At the DFT-r2SCAN level, the Rh-Ir-Pt compound Rh2IrPt (space group P-6m2) shows a mass density of 17.26 g/cm³, a decomposition energy (negative if stable) of 26 meV atom⁻¹, a cohesive energy of 5.92 eV atom⁻¹ and a DOS at the Fermi level of 1.35 per eV per atom. At the r2SCAN+U level, NiMoO4(OH) (space group P-1) shows a volume per atom of 12.3 Å3/atom. According to DFT-r2SCAN, erbium zirconium sulfide (Er2ZrS5) (space group Pnma) (remark: 4f moments left out) has a net spin moment of 0.00 μ_B/atom. According to r2SCAN+U+rVV10, SrMnBr4 (space group P2/m) has a formation energy per atom of -1.77 eV atom⁻¹. At the DFT-r2SCAN level, scandium rhodium germanide (ScRhGe) (space group Pnma) shows a mass density of 7.34 g/cm³, a decomposition energy (negative if stable) of -61 meV atom⁻¹, a cohesive energy of 5.50 eV atom⁻¹ and a DOS at the Fermi level of 0.34 per eV per atom. At the DFT-r2SCAN level, Li3ScB2O6 (space group P21/c) shows a volume per atom of 9.6 Å3/atom. In experiments on it, the volume is 9.69 Å³/atom (293 K, diffraction). According to DFT-r2SCAN, lanthanum nickel aluminum iodide (La8Ni5Al3I3) (space group P-6m2) has a max. atomic moment of 0.12 Bohr magnetons, a magnetisation μ0M of 0.01 T, a spin polarization ratio at the Fermi energy (absolute value) of 17 % and a FM stabilisation energy against the most favourable competing order of 11 meV per magnetic atom. At the r2SCAN+D4 level, CPO2NF2 (space group I-4) shows a net spin moment of 0.00 μ_B/atom. At the vdW-DF3-opt2 level, defect chalcopyrite cadmium thiogallate (space group I-4) shows a net spin moment of 0.00 μ_B/atom. At the r2SCAN+U level, NaFe2F6 (space group P321) shows a volume per atom of 12.7 Å3/atom. At the r2SCAN+rVV10 level, KSbCl6 (space group Fm-3m) shows a volume per atom of 40.8 Å3/atom. At the r2SCAN+rVV10 level, bismuth tin telluride (Bi2SnTe4) (space group R-3m) shows a mass density of 7.29 g/cm³ and a cohesive energy of 2.93 eV atom⁻¹. In the lab, it shows a density of 7.49 g/cm³ (trigonal, calculated from lattice parameters). At the DFT-PBE level, strontium selenate (SrSeO4) (space group I41/a) shows a formation energy per atom of -1.67 eV atom⁻¹. Experimentally, SrSeO4 (P21/c) has a formation enthalpy of -1143 kJ/mol (298 K). At the DFT-r2SCAN level, ScAlB2O6 (space group C2/c) shows a modulus of elasticity in shear of 159 GPa and a Young's modulus of 389 GPa. According to DFT-PBE, hafnia (HfO2) (space group P63/mmc) has a net spin moment of 0.00 μ_B/atom. At the DFT-r2SCAN level, cesium iodide (Cs7I6) (space group R-3) shows a volume per atom of 63.4 Å3/atom. At the r2SCAN+rVV10 level, barium palladium fluoride (BaPdF4) (space group P42/mmc) shows a formation energy per atom of -2.77 eV atom⁻¹. At the DFT-r2SCAN level, Be3BrF5 (space group P1) shows a net spin moment of 0.00 μ_B/atom. At the DFT-r2SCAN level, LiBC2O4F2 (space group Cmcm) shows a clamped-ion permittivity ε∞ computed with the r2SCAN functional of 2.11. At the DFT-r2SCAN level, zirconium indium hydride (Zr2InH) (space group I4/mcm) shows a formation energy per atom of -0.49 eV atom⁻¹. According to r2SCAN+D4, Se2Br2·H2O (space group P-1) has a mass density of 3.70 g/cm³. According to DFT-r2SCAN, Mg4H29B7 (space group Cm) has a volume per atom of 15.0 Å3/atom. At the vdW-DF3-opt2 level, magnesium selenite (MgSeO3) (space group R-3) shows a volume per atom of 13.0 Å3/atom. At the DFT-r2SCAN level, potassium copper titanium selenide (K2Cu2TiSe4) (space group P42/mcm) shows a volume per atom of 24.5 Å3/atom. At the DFT-r2SCAN level, CrO5As (space group Cc) shows a max. atomic moment of 0.78 Bohr magnetons, a magnetisation μ0M of 0.00 T and a FM stabilisation energy against the most favourable competing order of -1 meV per magnetic atom. According to r2SCAN+U, La2Ni2O5 (space group P4/mmm) has a net spin moment of 0.00 μ_B/atom. According to an optimally tuned hybrid (PBE-based, with a spin-orbit correction), PaO2Cl (space group P63/mmc) has a calculated direct–fundamental bandgap difference (optimally tuned hybrid functional) of 0.22 eV. At the DFT-PBE level, praseodymium cobalt germanide (PrCo2Ge2) (space group I4/mmm) (no spin) shows a modulus of elasticity in shear of 67 GPa and a Young's modulus of 169 GPa. At the DFT-r2SCAN level, NbZrO4F (space group P2221) shows a net spin moment of 0.00 μ_B/atom. According to DFT-PBE, copper magnesium manganese oxide (Cu3MgMn4O12) (space group Im-3) has a volume per atom of 9.3 Å3/atom. At the r2SCAN+U level, MgFeMoO4 (space group Imma) shows a max. atomic moment of 4.00 Bohr magnetons, a magnetisation μ0M of 0.00 T and a FM stabilisation energy against the most favourable competing order of -131 meV per magnetic atom. According to r2SCAN+rVV10, potassium hexachlorotechnetate (K2TcCl6) (space group Fm-3m) has a net spin moment of 0.00 μ_B/atom.